Simulation summary

formula	symmetry	system	theory	result	measured
As2GaIn2P	Imm2, #44	-	PBE	shear modulus (VRH average) 30.43 GPa; modulus of elasticity (Hill average) 77.14 GPa; VRH Poisson's ratio 0.267; theoretical Vickers hardness (Hv, empirical model) 4.595 GPa; longitudinal wave velocity of the polycrystalline aggregate 4.375 km s⁻¹; S-wave velocity of the polycrystalline material 2.465 km s⁻¹	-
vacancy-ordered double perovskite Cs2MoCl6	Fm-3m	-	MACE-MPA-0 (machine-learned potential)	shear modulus (VRH average) 3.41 GPa; modulus of elasticity (Hill average) 8.52 GPa; elastic stiffness constant C11 11.00 GPa; elastic stiffness constant C12 2.99 GPa; elastic stiffness constant C44 3.06 GPa; VRH Poisson's ratio 0.249	-
CdNV3	Pm-3m, #221	-	SevenNet-0 (machine-learned potential)	shear modulus (VRH average) 62.05 GPa; modulus of elasticity (Hill average) 169.6 GPa; elastic stiffness constant C11 340.6 GPa; elastic stiffness constant C12 146.9 GPa; elastic stiffness constant C44 45.71 GPa; VRH Poisson's ratio 0.366	-
Ba2CoNiSe4	P4mm, #99	-	SevenNet-l3i5 (machine-learned potential)	shear modulus (VRH average) 16.33 GPa; modulus of elasticity (Hill average) 43.92 GPa; elastic stiffness constant C11 78.66 GPa; elastic stiffness constant C12 49.67 GPa; elastic stiffness constant C13 24.11 GPa; elastic stiffness constant C33 76.23 GPa	-
InGaSSe	P-6m2	-	MACE-MPA-0+D3(BJ) (machine-learned potential)	shear modulus (VRH average) 15.74 GPa; modulus of elasticity (Hill average) 39.73 GPa; elastic stiffness constant C11 73.64 GPa; elastic stiffness constant C12 28.42 GPa; elastic stiffness constant C13 10.70 GPa; elastic stiffness constant C33 32.16 GPa	-
BaHf2O6Pb	Pmm2, #25	-	PBEsol	shear modulus (VRH average) 85.13 GPa; modulus of elasticity (Hill average) 217.1 GPa; VRH Poisson's ratio 0.275; longitudinal wave velocity of the polycrystalline aggregate 5.418 km s⁻¹; S-wave velocity of the polycrystalline material 3.017 km s⁻¹	-
rocksalt barium selenide	-	under an applied pressure of 0.5 GPa	r2SCAN	shear modulus (VRH average) 23.76 GPa; modulus of elasticity (Hill average) 59.76 GPa; elastic stiffness constant C11 95.01 GPa; elastic stiffness constant C12 14.11 GPa; elastic stiffness constant C44 16.39 GPa	-
ordered AlAs0.5Sb0.5	Cm, #8	Cm-type order, 61% pairs of dissimilar atoms	PET-OMAD-S (machine-learned potential)	shear modulus (VRH average) 31.82 GPa; modulus of elasticity (Hill average) 80.53 GPa	-
AsBInSb	Pmm2, #25	-	MACE-MPA-0 (machine-learned potential)	shear modulus (VRH average) 12.51 GPa; modulus of elasticity (Hill average) 34.92 GPa; VRH Poisson's ratio 0.395; longitudinal wave velocity of the polycrystalline aggregate 3.512 km s⁻¹; S-wave velocity of the polycrystalline material 1.461 km s⁻¹; elastic-constant Debye temperature TD 173.5 K	-
C3Hf4Si	P6_3/mmc, #194	-	PET-MAD-S 1.6 (machine-learned potential)	shear modulus (VRH average) 122.2 GPa; modulus of elasticity (Hill average) 300.0 GPa; elastic stiffness constant C11 344.8 GPa; elastic stiffness constant C12 104.4 GPa; elastic stiffness constant C13 117.5 GPa; elastic stiffness constant C33 287.7 GPa	-
Cd5Pb3Te8	Cm, #8	-	PET-OMAD-S (machine-learned potential)	shear modulus (VRH average) 5.72 GPa; modulus of elasticity (Hill average) 15.83 GPa; VRH Poisson's ratio 0.385; longitudinal wave velocity of the polycrystalline aggregate 2.155 km s⁻¹; S-wave velocity of the polycrystalline material 0.932 km s⁻¹; elastic-constant Debye temperature TD 96.04 K	-
cubic perovskite cesium lead trichloride	-	-	PBEsol	shear modulus (VRH average) 10.02 GPa; modulus of elasticity (Hill average) 26.56 GPa; elastic stiffness constant C11 59.54 GPa; elastic stiffness constant C12 8.11 GPa; elastic stiffness constant C44 4.68 GPa	shear modulus = 5.67 GPa (cubic perovskite, single crystal, 323 K, isotropic Hill average from single-crystal elastic constants, ultrasonic pulse), C44 = 5.04 GPa (by ultrasound)